DFT results

With MACE-MPA-0 (machine-learned potential), we obtain for the (0001) surface of dhcp Al (space group P63/mmc) (11.7 Å film) an E_surf of 0.75 J m-2. In experiments on Al (fcc, Fm-3m), the mean surface energy is 1.14 J/m².
Calculations on GeSn3O8 (space group P2/m) with GW (G0W0 from PBE) yield a calculated energy band gap of 2.47 eV.
With DFT-LDA, we obtain for the beta-Ga2O3(100) surface (17.9 Å thick) (remark: doubtful: it includes the strain energy of another functional's geometry) an E_surf of 0.89 J m-2.
With GGA-PBEsol, we obtain for a Mn_Co center in Mo3CoB3 (space group Cmcm) (1/6 substitution) a N(E) within ~0.4 eV of EF of 0.504 states/eV per atom, a spin polarisation of the electronic states near the Fermi level of -2.28 %, a total magnetic moment per cell of 1.158 μ_B and a maximum site-projected spin moment of 0.645 μ_B.
With BLYP, we obtain for CoNi2Cu3 (space group P3m1) a N(E) within ~0.4 eV of EF of 0.844 states/eV per atom, a spin polarisation of the electronic states near the Fermi level of -46.31 % and a maximum site-projected spin moment of 1.661 μ_B.
Calculations on an As_Te center (site 1 of 3) in WMoSTe3 (space group P3m1) (1/12 substitution) with MACE-MPA-0 (machine-learned potential) (remark: doubtful: it includes the strain energy of another functional's geometry) yield a substitution energy of 0.43 eV.
Calculations on Ga2AlSb3 (space group Imm2) with PBE0@PBE yield a calculated energy band gap of 1.78 eV.
Calculations on the (11-20) surface of Cd2PI (space group P3m1) (8.7 Å film) with GGA-PBE (remark: doubtful: it includes the strain energy of another functional's geometry) yield an E_surf of 0.25 J m-2.
Calculations on an isolated sheet of HfSn2S5Se with HSE yield an electron affinity of 5.29 eV.
Calculations on the hexagonal Na3Bi(0001) surface (space group P63/mmc) (14.0 Å thick) with HSE yield a calculated energy band gap of 0.00 eV. As measured, Na3Bi (P63/mmc) has a band gap of 0.3 eV (film, 2 layers, 5 K, scanning tunnelling spectroscopy).
Calculations on the Ga2AlP2As(11-20) surface (space group P3m1) (7.8 Å thick) with PBE+D3 yield an electron affinity of 4.07 eV.
With GFN1-xTB (tight binding), we obtain for an isolated sheet of ZrS2 (remark: doubtful) a mh* (harmonic average over directions) of 1.366 m_0.
Calculations on a v_Si× center (next to 1 Si and 3 Sn) in SnSi3 (space group R-3m) (silicon-rich, 32 atoms/cell) with LAK (remark: doubtful: it includes the strain energy of another functional's geometry) yield an energy of formation of 1.51 eV.
Calculations on a neutral Pt-on-Mo antisite in MoPt2 (space group Immm) (27-atom cell) with GGA-PBEsol yield a N(E) within ~0.4 eV of EF of 0.669 states/eV per atom.
Calculations on β-Si3N4 with HSE06@PBE yield a calculated energy band gap of 5.78 eV. In experiments on Si3N4 (amorphous), the band gap is 5.0 eV (approximate value).
Calculations on KCuMnS2 (space group I-4m2) with WC yield a maximum site-projected spin moment of 4.267 μ_B.
Calculations on a Hf_Zr center (site 3 of 3) in Zr5C2N3 (space group R-3m) (20% Hf-doped) with BLYP yield a N(E) within ~0.4 eV of EF of 0.253 states/eV per atom.
With MACE-MPA-0 (machine-learned potential), we obtain for the (11-20) surface of Ni2Al5 (space group R-3m) (7.0 Å film) an E_surf of 1.22 J m-2.
With BLYP, we obtain for the (11-20) surface of In2AsP (space group P3m1) (4.2 Å film) an electron affinity of 3.30 eV.
Calculations on FeCu3 (space group P4/mmm) with EAM (force field) yield a lowest zone-centre optic mode frequency (negative when imaginary) of 117.7 cm^-1.
With r2SCAN+D3(BJ), we obtain for Si2CSn (space group I-42d) an incompressibility of 119 GPa.
Calculations on defect chalcopyrite HgGa2S4 (+1% biaxial strain in the (001) plane) with GGA-PBEsol yield a length of lattice vector a of 5.566 Å and a c lattice constant of 10.12 Å. When unstrained HgGa2S4 (I-4) is measured, a = 5.49 Å.
Calculations on a v_Pb× center in PbS2 (space group I4/mcm) (sulfur-rich, 24 atoms/cell) with RPBE (remark: doubtful: it includes the strain energy of another functional's geometry) yield an energy of formation of 0.47 eV.
Calculations on TaVN2 (space group P-6) with RPBE yield a calculated energy band gap of 0.00 eV.
With GGA-PBE, we obtain for a neutral O interstitial in WB (space group C2/c) (32-atom cell, W-rich) an energy of formation of 2.33 eV.
Calculations on the MnCoSi(100) surface (space group Pnma) (5.6 Å thick) with BLYP yield a net magnetization of 1.30 Bohr magnetons per atom.
Calculations on an isolated sheet of Cu2WS4 with r²SCAN yield an electron affinity of 4.09 eV.
With GGA-PBEsol, we obtain for the rock-salt InN(001) surface (space group Fm-3m) (4.6 Å thick) an average nearest-neighbor distance ⟨dNN⟩ of 2.295 Å, a film thickness (nucleus to nucleus) of 2.320 Å and a closest atom–atom distance of 2.295 Å.
With RPBE, we obtain for an isolated sheet of SiGeAsP a calculated energy band gap of 1.67 eV.
With GGA-PBEsol, we obtain for NbWMoSi6 (space group Fmm2) (remark: doubtful: the average over energy may be far from the value at the Fermi level itself, and can even change the other way) a N(E) within ~0.4 eV of EF of 0.259 states/eV per atom.
Calculations on a sheet of SnCuO2 (space group P4mm) (2 layers) with PBE+D3(BJ) yield an average nearest-neighbor distance ⟨dNN⟩ of 2.027 Å, a vertical distance between the top and bottom atoms of 5.871 Å and a mean interlayer spacing ⟨d⟩ of 4.324 Å.
Calculations on a N_i× center in AlB2-type NbB2 (24 atoms per supercell) with GGA-PBEsol yield a N(E) within ~0.4 eV of EF of 0.310 states/eV per atom.